DFT results

Compound; Symmetry; Case; Method; Remark; Result; measured
VAs4; C2/c; -; r2SCAN; -; "density of states within about 0.2 eV of the Fermi energy 0.492 states/eV per atom; polycrystalline shear modulus in the Voigt-Reuss-Hill approximation 56.48 GPa; Young's modulus (Voigt–Reuss–Hill average) 140.7 GPa; ν_H 0.246; polycrystalline longitudinal elastic wave velocity v_l 5.270 km/s; shear sound speed (polycrystalline) 3.060 km/s"; -
Mg2Ba2SeS3; Pmm2; +2% uniaxial strain along [001], other dimensions held; PBEsol; without LO-TO splitting; ω_max(Γ) 343 cm-1; -
AlPtHfLi; F-43m; -; HSE06; without LO-TO splitting; ω_max(Γ) 415 cm-1; -
TiSi3C4; P-4m2; at 4 GPa; HSE06; -; theoretical bandgap 1.9 eV; -
zinc-blende GaP; F-43m; -; PBEsol; -; "lattice thermal conductivity at 300 K, averaged over x, y and z 103.2 W m⁻¹ K⁻¹; directionally averaged lattice thermal conductivity at 300 K without isotope scattering 115.5 W m⁻¹ K⁻¹"; thermal conductivity 77 W/(m K) (300 K, handbook value)
Pb5STe4; R-3m; -; MACE-MPA-0 (machine-learned potential); without LO-TO splitting; ω_max(Γ) 204 cm-1; -
Be4NaAs3; P4/mmm; -; PBEsol; -; lowest ω_opt(Γ) (< 0 if imaginary) 63.34 cm-1; -
NbSiSb; P4/nmm; -; r2SCAN; -; mean atomic volume 18 Å^3/atom; -
GaZn3Hf2; Pmm2; -; MACE-MPA-0 (machine-learned potential); without LO-TO splitting; ω_max(Γ) 245 cm-1; -
NbTiGe; Pmmn; on the lattice of TiMoGe; PBEsol; -; room-temperature resistivity 34 μΩ·cm; -
Mo2SrSi2C; P4/mmm; +1.2% shear strain between [100] and [001]; r2SCAN; -; theoretical bandgap 0.0 eV; -
HgMgSe2; I-42d; +2% uniaxial strain along [001]; r2SCAN; -; lowest ω_opt(Γ) (< 0 if imaginary) 27.87 cm-1; -
Lu2RbCsO4; P-6m2; -; N12; -; "average high-frequency dielectric constant 3.820; zero-frequency electronic refractive index (directional average) 1.954; birefringence (n_e − n_o) -0.068"; -
Al2Bi2BaO7; R32; -; AM05; -; conduction-band effective mass 0.89 m_e; -
Cu4As; I4/m; -1.2% uniaxial strain along [110]; r2SCAN; -; lowest ω_opt(Γ) (< 0 if imaginary) 107.9 cm-1; -
ZnSn3O4; Amm2; -2% biaxial strain in the (001) plane; rVV10; -; "E_strained − E_unstrained 7.273 meV/atom; average of the two in-plane principal stresses (tension taken as positive) -3.257 GPa"; -